First-principles data

Formula, Symmetry, System, Method, Remark, Energy of formation [eV per atom], expt.
W2Re2SeTe7, P3m1, -, MACE-MPA-0 (machine-learned potential), doubtful: it includes the strain energy of another functional's geometry, 0.01, -
hexagonal ZnSnN₂, "P6̄m2, #187", -, r2SCAN+D3(BJ), -, 0.70, -
monoclinic GaAlSe₃, "C2/m, #12", -, PBE, -, -0.64, -
CaSrZr2O6, P4/mmm, -, revTPSS, doubtful: it includes the strain energy of another functional's geometry, -3.23, -
tetragonal In₂NiF₄, "I4/mmm, #139", -, PBEsol, not the ground state, -1.58, -
HfNbO4, R-3m, -, PBEsol, -, -2.96, -
hexagonal Sb₂SC, "P6₃/mmc, #194", -, LDA, doubtful: it includes the strain energy of another functional's geometry, 0.67, -
cubic BiFeO₃, "Pm3̄m, #221", -, r2SCAN, doubtful: it includes the strain energy of another functional's geometry, -1.24, -
orthorhombic Rb₂Au₂I₃Cl₃, "Fmm2, #42", -, PBE, -, -0.93, -
tetragonal MgLa₂SiO₆, "P4/mmm, #123", -, PBEsol, -, -3.18, -
Zr5TiN6, C2/m, -, LDA, -, -2.23, -
RbCuVN2, P-4m2, -, LDA, doubtful: it includes the strain energy of another functional's geometry, -0.51, -
cubic PbTiO₃, -, Pmmm initial structure, PBEsol, -, -2.40, "PbTiO3 (tetragonal, P4mm): formation enthalpy -1145.2 kJ/mol, or -2.3738 eV/atom (298 K)"
orthorhombic NiInSn, "Amm2, #38", -, PBEsol, -, -0.08, -
orthorhombic PbC₃O₈, "Immm, #71", -, PBE, doubtful: it includes the strain energy of another functional's geometry, 0.39, -
orthorhombic TaNb₂N₃, "Immm, #71", -, MACE-MPA-0 (machine-learned potential), -, -0.95, -
monoclinic In₅GaSb₃As₃, "Cm, #8", -, rSCAN, doubtful: it includes the strain energy of another functional's geometry, -0.28, -
rhombohedral In₃Ga₄As₇, "R3m, #160", -, LDA, -, -0.24, -
orthorhombic VWO₅, "Pmn2₁, #31", -, PBEsol, -, -2.38, -
hexagonal MoPtSe₄, "P6̄m2, #187", -, PBE+D3(BJ), -, -0.26, -
HfTiTaN3, P3m1, -, PET-MAD-S 1.6 (machine-learned potential), -, -1.65, -
cubic La₃YSc₄O₁₂, "Im3̄m, #229", -, PBEsol, -, -3.37, -
monoclinic Cd₂HgS₂Se, "Cm, #8", -, PBEsol+D3(BJ), -, -0.53, -
ScTaO4, P-4m2, -, LDA, -, -3.50, -
orthorhombic Co₃Au₃Sn₂, "Pmm2, #25", -, PET-OMat-S (machine-learned potential), -, 0.17, -
trigonal Ag₂As₂SnS₆, "P3̄, #147", -, PBE, -, -0.16, -
trigonal GeBi₄Te₇, "P3̄m1, #164", -, PET-MAD-S 1.6 (machine-learned potential), doubtful: it includes the strain energy of another functional's geometry, -0.23, formation enthalpy -191 kJ/mol (quantitative DTA)
orthorhombic LiNb₂O₅, "Pnma, #62", -, PBEsol, -, -2.55, -
rhombohedral RbZn₂BO₃Br₂, "R32, #155", -, PBE, -, -1.79, -
trigonal ScAlBN₃, "P3̄m1, #164", -, rVV10, -, -0.32, -
rhombohedral Nb₂Si₃C₃Sn₂, "R3m, #160", -, PBEsol, doubtful: it includes the strain energy of another functional's geometry, 0.40, -
BaSrZr2O6, P4/mmm, -, PBEsol, -, -3.39, -